Simulation summary

LiMn2O3 (C2/c), +2% biaxial strain in the (100) plane
functional: MACE-MPA-0 (machine-learned potential)
remark: not the ground state
volume: 11 Å³/atom

Ni5Pt2Fe (P4/mmm), +1.5% biaxial strain in the (001) plane
functional: DFT-r2SCAN
net moment: 1.0 μB/atom

half-Heusler ScAuSn (F-43m), +3% uniaxial strain along [001], other dimensions held
functional: DFT-PBEsol
remark: without LO-TO splitting
top optical phonon: 201 cm-1

Ge2SbGaTe5 (P3m1), +2.4% biaxial strain in the (0001) plane
functional: rev-vdW-DF2
volume: 29 Å³/atom

51R-SiC (R3m), +0.75% uniaxial strain along [0001]
functional: Tersoff (force field)
volume: 10 Å³/atom
lab value: unstrained SiC (51-layer polytype, R3m): volume 10.34 Å³/atom (diffraction)

ScGa2N3 (Cm)
functional: DFT-PBE
volume: 13 Å³/atom

AlB2N3 (C2/m)
functional: rev-vdW-DF2
lattice constant a: 13.73 Å
lattice constant b: 2.663 Å
lattice constant c: 7.768 Å
density: 2.486 g/cm³
mean distance to the nearest neighbour: 1.496 Å
β of the conventional cell: 121.5 °

BiAlPd6 (P4/mmm)
functional: DFT-PBEsol
theoretical band gap: 0.0 eV